DFT results

crystal, symmetry, case, experiment, theory, remark, result
trigonal ordered ZnTe0.8Se0.2, "P3m1, #156", -, -, r2SCAN+rVV10, -, root-mean-square displacement of Zn along one axis at 298 K 0.123 Å; root-mean-square displacement of Te along one axis at 298 K 0.108 Å; root-mean-square displacement of Se along one axis at 298 K 0.103 Å
Gd0.5Y1.5WO6, "P212121, #19", randomly substituted solid solution, -, r2SCAN meta-GGA, -, mixing energy per atom (ΔE_mix) 0.6 meV/atom; net spin magnetic moment per atom 0.00 μ_B/atom
tetragonal Hf2FeCo2IrAl2, "P-4m2, #115", -, -, r2SCAN + spin-orbit coupling, -, magnetocrystalline anisotropy coefficient 0.27 MJ/m³; E_MCA 0.064 meV per magnetic atom
tetragonal Pa2MgIr2, "P4/mbm, #127", -, -, r2SCAN meta-GGA, -, Vzz at the Ir nucleus 27.5 ×10²¹ V/m²; EFG asymmetry parameter η at the Ir site 0.72
Hg3Se2F2, I213, -, -, r2SCAN meta-GGA, -, Vzz at the Hg nucleus -50.6 ×10²¹ V/m²; EFG asymmetry parameter η at the Hg site 0.30; modulus of the mercury nuclear quadrupole coupling e²Qq/h 473 MHz; Hg NQR frequency ν_NQR (highest line) 240 MHz
Ga7AlO12, P-1, "interstitial Ga, in the growth that favours it most", -, r2SCAN with HSE06 band edges, -, defect formation energy at mid-gap 0.85 eV
La4N, Pm-3m, -, -, r2SCAN+rVV10, -, Vzz at the N nucleus 0.27 ×10²¹ V/m²; EFG asymmetry parameter η at the N site 0.00; modulus of the nitrogen nuclear quadrupole coupling e²Qq/h 0.132 MHz; N NQR frequency ν_NQR (highest line) 0.099 MHz
tetragonal FeCu2, "I4/mmm, #139", -, -, r2SCAN + spin-orbit coupling, -, orbital moment μL of Fe for spins parallel to the a axis 0.051 μ_B
tetragonal tungsten dioxide, "I41md, #109", -, "WO2 (P21/c): formation enthalpy = -589.6 kJ/mol (298 K, Kubaschewski thermochemical tables)", r2SCAN meta-GGA, -, formation energy from the elements -2.1 eV atom⁻¹
Nb6FeAl, Pm-3, -, -, r2SCAN meta-GGA, -, mean spins by Hirshfeld partitioning (Fe) 2.32 μB
tetragonal ordered BeSe0.5S0.5, "I-42d, #122", -, -, r2SCAN meta-GGA, signs depend on the cell's orientation, electronic contribution to the Pockels coefficient r63 0.45 pm/V; electronic contribution to the Pockels coefficient r41 0.45 pm/V
VIr2Zn, P4/mmm, -, -, r2SCAN meta-GGA, -, modulus of the iridium nuclear quadrupole coupling e²Qq/h 354 MHz; Ir NQR frequency ν_NQR (highest line) 177 MHz
In0.25Al0.125Ga0.625N/In0.25Ga0.75N heterojunction grown on GaN(0001), -, -, -, HSE06 + spin-orbit coupling, this method failed a lab check: barrier for holes, ΔEv (In0.25Al0.125Ga0.625N relative to In0.25Ga0.75N) -0.108 eV
MoPd6Al, P4/mmm, -, -, r2SCAN + spin-orbit coupling, -, magnetocrystalline anisotropy coefficient 0.11 MJ/m³; E_MCA 0.079 meV per magnetic atom
TlPbPrBr6, P-31c, -, -, HSE06 hybrid DFT, 4f levels left out, theoretical band gap in the presence of spin-orbit coupling 3.57 eV; theoretical minimum direct band gap with spin-orbit coupling 3.57 eV
V2CrRu3, Cmmm, -, -, r2SCAN + spin-orbit coupling, -, orbital moment μL of Cr for spins parallel to the a axis -0.004 μ_B; μ_orb of Cr (spins ∥ c) 0.009 μ_B
orthorhombic BaIrB, "Cmce, #64", -, -, r2SCAN meta-GGA, -, Vzz at the Ir nucleus -53.8 ×10²¹ V/m²; EFG asymmetry parameter η at the Ir site 0.23
V2RhIr, Cmmm, 193Ir Mössbauer spectrum, -, r2SCAN meta-GGA, -, nuclear quadrupole splitting of Ir 1.42 mm/s; Vzz at the Ir nucleus 8.15 ×10²¹ V/m²
trigonal YCuTe2, "P3m1, #156", H_{i} center, -, DD-RSH-CAM, -, (-1/+1) charge transition level above the VBM 0.28 eV; (-1/+1) charge transition level below the CBM 0.92 eV
tetragonal Ca8AuSb5, "I-4, #82", -, -, r2SCAN+rVV10, -, Vzz at the Au nucleus -4.22 ×10²¹ V/m²; EFG asymmetry parameter η at the Au site 0.00; modulus of the gold nuclear quadrupole coupling e²Qq/h 55.9 MHz; Au NQR frequency ν_NQR (highest line) 27.9 MHz
L12 FePt3, Pm-3m, "neutral Pt vacancy, Pt-rich", -, r2SCAN meta-GGA, "ends as Fe on Pt's site, 4.7 Å from a vacancy of Fe", E_f 1.5 eV
tetragonal Ba2Mn2S5, "P4/mmm, #123", -, -, r2SCAN + spin-orbit coupling, -, μ_orb of Mn (spins ∥ c) 0.004 μ_B; orbital moment μL of Mn for spins parallel to the a axis 0.004 μ_B
tetragonal ScCrPd6, "P4/mmm, #123", -, -, r2SCAN + spin-orbit coupling, -, μ_orb of Cr (spins ∥ c) 0.003 μ_B; orbital moment μL of Cr for spins parallel to the a axis -0.003 μ_B
ilmenite-type LiNbO3, R-3, "Nb vacancy, in the growth that favours it most", -, r2SCAN with HSE06 band edges, -, formation energy at the VBM for charge state +3 1.39 eV; formation energy at the VBM for charge state +2 2.36 eV; formation energy at the VBM for charge state 0 5.50 eV; formation energy at the VBM for charge state -1 8.29 eV; formation energy at the VBM for charge state -2 11.01 eV; formation energy at the VBM for charge state -4 17.39 eV